Simulation summary

When InSe (P-6m2) is measured, the band gap is 1.31 eV (4 K, near-band-edge photoluminescence peak).
Task: estimate the r2SCAN result for ε-InSe.
Answer: non-SOC r2SCAN band gap 0.83 eV

Task: estimate the r2SCAN+rVV10 shifted to the HSE06 gap result for monoclinic UNa<sub>2</sub>GeTe<sub>4</sub> (P2/m).
Answer: zero-frequency electronic refractive index 3.01, ion-clamped dielectric constant 9.06, refractive index at a wavelength of 589 nm 3.49, birefringence in the long-wavelength limit 0.430, Δn(589 nm) 0.945 and photon energy at which the direct absorption coefficient reaches 1 μm⁻¹ 1.59 eV